1. intermetallic AcAu2Cd4 in P42/mnm: DFT-r2SCAN E_form -0.47 eV per atom
2. Gd3Y5O12 (gadolinium yttrium oxide) in P1: DFT-r2SCAN E_form -3.81 eV per atom
3. Ca8Ge7VO24 in P-1: r²SCANh E_form -2.56 eV per atom
4. TaRuB in Pmma: r²SCAN+rVV10 E_form -0.68 eV per atom
5. Mg8Hg3ZnS12 (magnesium mercury zinc sulfide) in P1: r²SCANh E_form -1.26 eV per atom
6. intermetallic SrMg4Ag in Pmma: DFT-r2SCAN E_form -0.13 eV per atom
7. monoclinic Li2MnO3: DFT-r2SCAN E_form -2.25 eV per atom; vs experiment: formation enthalpy -1230 kJ/mol (powder, quoted experimental value)
8. LiLaAgTe4 (lithium lanthanum silver telluride) in P4/nmm: r²SCAN+rVV10 E_form -0.95 eV per atom
9. Cu48Sn15Sb in Fmm2: DFT-r2SCAN E_form 0.03 eV per atom
10. KSbTeO6 in Imma: DFT-HSE06 E_form -1.35 eV per atom
11. TbZn3P3 (terbium zinc phosphide) in P63/mmc: DFT-r2SCAN E_form -0.75 eV per atom
12. ordered AgTe1.5S0.5 in P21/c: DFT-HSE06 E_form -0.05 eV per atom
13. sulvanite-type copper tantalum telluride: DFT-r2SCAN E_form -0.33 eV per atom
14. intermetallic Ni2AuSn4 in R-3m: DFT-r2SCAN E_form -0.18 eV per atom
15. Y4InN3 in P63/mmc: r²SCAN+rVV10 E_form -1.66 eV per atom
16. MnCo10B3 in Fm-3m: DFT-r2SCAN E_form -0.08 eV per atom